DFT results

r2SCAN meta-GGA gives HgTaO3 (P-31m, trigonal) a mean atomic volume of 18.3 Å^3/atom.

r2SCAN meta-GGA gives Na4AuTeO6 (C2/m, monoclinic) a crystal density of 5.62 g/cm³, an energy above the convex hull of competing phases of 30 meV/atom and a cohesive energy Ec of 3.67 eV atom⁻¹.

r2SCAN meta-GGA predicts that RbNaPdH2 (P4/nmm, tetragonal) has a net magnetization of 0.00 Bohr magnetons per atom.

optB86b-vdW gives Pa2Re (R-3m, rhombohedral) a net magnetization of 0.00 Bohr magnetons per atom.

r2SCAN+U gives LiFe4PdO8 (C2/m, monoclinic) a calculated bandgap of 0.72 eV.

r2SCAN meta-GGA predicts that Hf2Co3Ni3Si4 (P6/mmm, hexagonal) (remark: the magnetic order is undecided) has a maximum local magnetic moment of 0.07 Bohr magnetons, a μ_0M_s of 0.02 T, a magnitude of the spin polarization at the Fermi level of 12 % and an energy gain of the FM state over the most stable alternative spin configuration of 0.0 meV per magnetic atom.

r2SCAN meta-GGA gives La4CuMn3O12 (P-1, triclinic) a net magnetization of 0.50 Bohr magnetons per atom.

r2SCAN+U gives Ba6Cr5Ge5O24 (I4_1/a, tetragonal) a crystal density of 5.62 g/cm³ and an energy above the convex hull of competing phases of 122 meV/atom.

r2SCAN+rVV10 gives RbOsCl6 (C2/c, monoclinic) a mean atomic volume of 25.8 Å^3/atom.

r2SCAN+U predicts that LiNiCoO3 (C2/m, monoclinic) has a net magnetization of 0.00 Bohr magnetons per atom.

r2SCANh predicts that CaPdH2 (P4/mmm) has a calculated bandgap of 0.00 eV.

PBEsol+DMFT at 600 K with a fixed double counting predicts that YFe2GeSi (I4mm, tetragonal) (double counting: fixed, kelvin: 600) has a magnetic-ion share of the DMFT DOS at the gap edge where that share is smaller (0 if gapless or if a wide band sets the gap) of 0.0 %.

When LiAlSe2 (Pna21) is measured, the band gap is 3.6 eV (powder, optical band gap). HSE06 hybrid DFT predicts that LiAlSe2 (I-42d) has a calculated Eg^dir of 4.00 eV, a crystal density of 3.41 g/cm³ and an energy above the convex hull of competing phases of -95 meV/atom.

r2SCAN meta-GGA predicts that Li10Pb2O7 (C2/m, monoclinic) has a calculated Eg^dir of 3.32 eV.

r2SCAN meta-GGA predicts that NiRhSi2 (Pmn2_1, orthorhombic) has a formation enthalpy of -0.66 eV atom⁻¹.

r2SCAN meta-GGA predicts that La2MgTcO6 (P2_1/c, monoclinic) has a calculated bandgap of 1.79 eV.

PBE0 predicts that NaLuHgF6 (P-3, trigonal) has a calculated Eg^dir of 6.18 eV, a calculated SOC-corrected band gap of 5.96 eV, a crystal density of 7.69 g/cm³ and an energy above the convex hull of competing phases of 2 meV/atom.

r2SCAN meta-GGA predicts that NiFeTe2 (P-3m1, trigonal) has a net magnetization of 0.53 Bohr magnetons per atom.

r2SCANh predicts that Lu2BiO4Br (Amm2, orthorhombic) has a formation enthalpy of -2.83 eV atom⁻¹.

r2SCAN meta-GGA predicts that Tl2HgGeSe4 (I-42m, tetragonal) has a formation enthalpy of -0.41 eV atom⁻¹.

r2SCAN meta-GGA predicts that RbPd2Sb2 (I4/mmm) has a formation enthalpy of -0.48 eV atom⁻¹.

r2SCAN meta-GGA predicts that NiCo2Mn3O8 (C2/m, monoclinic) (remark: the magnetic order is undecided) has a net magnetization of 0.50 Bohr magnetons per atom.

DFT (PBE) gives Ca4Gd2Mg3 (I4/mmm) a crystal density of 3.01 g/cm³, an energy above the convex hull of competing phases of 9 meV/atom, a cohesive energy Ec of 2.22 eV atom⁻¹ and a density of states at the Fermi level of 1.25 per eV per atom.

r2SCAN+U predicts that CeYSc2O6 (Pmc2_1, orthorhombic) (remark: the magnetic order is undecided) has a net magnetization of 0.10 Bohr magnetons per atom.